crystal  space group  system  method  net magnetization [μ_B/atom]  observed
AlRhU  P-62m, hexagonal  +2.25% uniaxial strain along [0001], other dimensions held  HISS  0.7  unstrained AlRhU (P-62m): saturation moment per atom 0.35 μB (single crystal, 2 K, SQUID magnetometry)
CoAg4  Ibam, orthorhombic  -  rev-vdW-DF2  0.3  -